Computed values

BLYP run on Bi4GeTe7 [P-3m1] (remark: it relaxed far from the starting structure) finished: volume = 56.6 Å³/atom
optB86b-vdW run on LiYF4 [I41/a] finished: volume = 12.0 Å³/atom [measured: volume 11.93 Å³/atom (diffraction)]
RPBE run on B27 TiSi finished: volume = 15.2 Å³/atom
revTPSS run on ZrCl4 [P2/c] (remark: it relaxed far from the starting structure) finished: volume = 41.4 Å³/atom [measured: volume 27.82 Å³/atom (diffraction)]
r2SCAN+rVV10 run on ThCr2Si2-type Pd2LaAs2 finished: volume = 19.3 Å³/atom
HSE06 run on half-Heusler BiPtLu [F-43m] finished: volume = 24.2 Å³/atom
vdW-DF3-opt2 run on GaTi2N [P63/mmc] finished: volume = 12.8 Å³/atom
LAK run on InI [Cmcm] finished: volume = 43.7 Å³/atom [measured: volume 37.35 Å³/atom (diffraction)]
MS2 run on nickelphosphide (Ni3P) finished: volume = 10.5 Å³/atom [measured: volume 10.98 Å³/atom (diffraction)]
r2SCAN+D4 run on Ta3Ba4LiO12 [P63mc] finished: volume = 13.8 Å³/atom [measured: volume 13.91 Å³/atom (diffraction)]
LAK run on L12 AlZr3 finished: volume = 22.1 Å³/atom [measured: volume 21.18 Å³/atom (diffraction)]
vdW-DF3-opt2 run on In4Se3 [Pnnm] finished: volume = 28.0 Å³/atom